| compound | symmetry | case | theory | remark | result | lab value |
|---|---|---|---|---|---|---|
| orthorhombic I$_{5}$KNa$_{4}$ | Immm, orthorhombic | - | DFT-HSE06 | - | formation energy -1.51 eV/atom | - |
| rhombohedral Ge$_{5}$SSe$_{3}$Te | R3m, rhombohedral | +0.5% biaxial strain parallel to (0001) | DFT-PBEsol | - | strain-induced change in total energy 0.382 meV atom⁻¹; mean in-plane stress σ$_{∥}$ (positive = tensile) 0.554 GPa | - |
| tetragonal F$_{6}$NbV | I4/mmm, tetragonal | +0.5% [110] uniaxial strain | DFT-PBEsol | - | magnetic moment per atom 0.00 μB per atom | - |
| hexagonal IrMo$_{2}$ | P$\bar{6}$m2, hexagonal | - | optB88-vdW | - | formation energy -0.01 eV/atom | - |
| triclinic HInSe | P$\bar{1}$, triclinic | - | rVV10 | - | V/N 23.9 Å³ per atom | - |
| tetragonal C$_{6}$HfTa$_{2}$W$_{3}$ | P4/mmm, tetragonal | - | DFT-PBEsol | - | V/N 10.7 Å³ per atom | - |
| BeHgZn2Te4 | #82 | - | DFT-PBEsol | - | lowest optical-branch frequency at the BZ center (negative for an imaginary mode) 42.51 1/cm | - |
| orthorhombic Au$_{2}$BIn$_{2}$ | Immm, orthorhombic | lattice parameters set to Ir$_{2}$In$_{2}$B values | DFT-r2SCAN | - | mean density of states in a window of roughly ±0.2 eV centred on E$_{F}$ 0.353 states/eV per atom | - |
| rhombohedral Al$_{3}$CuTi$_{2}$ | R$\bar{3}$m, rhombohedral | - | MACE-MPA-0 (machine-learned potential) | - | formation energy -0.38 eV/atom | - |
| FeAu2Rh | I-4m2 | at 4 GPa | DFT-PBEsol | - | mean density of states in a window of roughly ±0.2 eV centred on E$_{F}$ 0.635 states/eV per atom; avg. Fermi velocity v$_{F}$ 4.037 10⁵ m/s; spin polarization around the Fermi energy -35.79 %; maximum site-projected spin moment 3.155 μ_B | - |
| Ta4C | I41/amd | on the lattice of V4C | DFT-HSE06 | - | mean density of states in a window of roughly ±0.2 eV centred on E$_{F}$ 0.373 states/eV per atom | - |
| cubic Hf$_{4}$O | Pm$\bar{3}$m, cubic | - | TM | - | V/N 17.8 Å³ per atom | - |
| NbAs | I41md | - | vdW-DF3-opt2 | without LO-TO splitting | highest-frequency Γ mode without LO–TO splitting 266 1/cm | highest zone-centre phonon = 268.2 cm⁻¹ (non-centrosymmetric body-centred tetragonal (NbAs type), single crystal, 300 K, polarized micro-Raman) |
| rhombohedral AlIn$_{4}$Sb$_{5}$ | R3m, rhombohedral | - | HISS | - | V/N 33.2 Å³ per atom | - |
| Ga5P3As2 | I-4m2 | - | DFT-PBEsol | - | bulk modulus B$_{0}$ 79 GPa | - |
| Pd2PtIn3 | P-3m1 | - | DFT-PBEsol | - | formation energy -0.49 eV/atom | - |